Calculated properties

Crystal & Space group & Case & Theory & Remark & Result & lab value \\
\hline
Pb₃CdSe₄ & C2/m & - & r2SCAN & - & softest optical mode frequency at q = 0 (negative if unstable) 44.78 cm^-1 & - \\
Li₃CeBi₂ & P-3m1 & (10-10)-plane biaxial strain: -0.75% & r2SCAN & - & softest optical mode frequency at q = 0 (negative if unstable) 64.58 cm^-1 & - \\
Hf₂MoAu & P4/mmm & - & mBEEF & - & heat of formation -0.46 eV atom⁻¹ & - \\
ordered Hf₀.₅Zr₀.₅SeTe & P-3m1 & (0001)-plane biaxial strain: +1% & optB88-vdW & - & density of electronic states g(E) within roughly 0.2 eV on either side of the Fermi level 0.265 states/eV per atom; strain energy 1.943 meV per atom; average in-plane stress (σxx + σyy)/2 (tensile > 0) 1.092 GPa & - \\
CuTaO₃ & C2/m & - & HSE06 & - & calculated Eg^dir 2.928 eV & CuTaO3 (R-3c): band gap 2.23 eV (powder, diffuse reflectance) \\
Mn2InSn & P4/mmm & - & PET-OMat-S (machine-learned potential) & not the ground state & softest optical mode frequency at q = 0 (negative if unstable) 65.17 cm^-1 & - \\
SrGa₂Bi & P4/mmm & - & r2SCAN & without LO-TO splitting & highest optical phonon frequency at Γ 149 cm^-1 & - \\
CuRh₃ & P4/mmm & - & PET-OMat-S (machine-learned potential) & - & bulk modulus 211 GPa & - \\
tetragonal LaVO4 & I41/amd & - & r2SCAN & - & cell volume per atom 15.2 Å3/atom & LaVO4 (P21/c): volume 13.91 Å³/atom (diffraction) \\
ordered Mg₀.₂₅Zn₀.₇₅O & P-43m & - & mTASK & - & calculated Eg^dir 2.862 eV & Mg0.25Zn0.75O (alloy, P63mc): band gap 3.83 eV (film, optical absorption) \\
SrAl & R-3m & - & LDA & - & density of electronic states g(E) within roughly 0.2 eV on either side of the Fermi level 0.657 states/eV per atom; mean carrier speed at the Fermi energy 3.150 10⁵ m/s & - \\
TaNbAu3 & Cmcm & - & r2SCAN & - & cell volume per atom 17.4 Å3/atom & - \\